Simulation summary

r2SCAN run on HfCu6Sb [P4/mmm], on the lattice of HfNi6Sb finished: nearest-neighbor distance averaged over all atoms = 2.606 angstrom, ⟨d⟩ from the Cu site to its 12 NNs = 2.610 angstrom
r²SCAN+rVV10 run on PtSn2Te6 [P-3m1] finished: theoretical density = 7.436 g/cm^3, nearest-neighbor distance averaged over all atoms = 2.876 angstrom, unit cell dimension a = 4.117 angstrom, ⟨d⟩ from the Te site to its 3 NNs = 2.879 angstrom
MACE-MPA-0 (machine-learned potential) run on MgMn2Ti [P4/mmm] finished: volume per atom = 15.0 A^3/atom
LC-ωPBE run on Nb2O5 [Pnma] finished: calculated energy gap = 9.81 eV; vs experimental value: Nb2O5 (amorphous): band gap 3.4 eV
r2SCAN run on HgIn4Te3 [Fmmm] finished: theoretical density = 7.167 g/cm^3, nearest-neighbor distance averaged over all atoms = 3.041 angstrom
EAM (force field) run on Ta4Zr [I4/m] finished: single-crystal elastic constant C44 = 78.04 GPa, Poisson's ratio from the Hill-averaged bulk and shear moduli = 0.342, longitudinal wave speed cL in a polycrystal = 4.289 km s⁻¹, transverse acoustic velocity vT in polycrystalline form = 2.103 km s⁻¹, θD^el = 264.6 K
PET-OMAD-S (machine-learned potential) run on I6K2Pt [P4/mnc] finished: volume per atom = 36.3 A^3/atom; vs experimental value: volume 37.90 Å³/atom (diffraction)
PBEsol run on B2GeMn2 [Cmmm] finished: volume per atom = 9.0 A^3/atom